Computed values

Sc2O3 in R-3m | GGA-PBEsol | V/N: 21.4 A^3/atom [measured: Sc2O3 (Ia-3): volume = 11.96 Å³/atom (diffraction)]
PbSrTi2O6 in P4/mmm, on the lattice of PbCaTi2O6 | r²SCAN | mean NN distance: 2.110 Å | average distance from the Sr site to its 12 nearest neighbors: 2.748 Å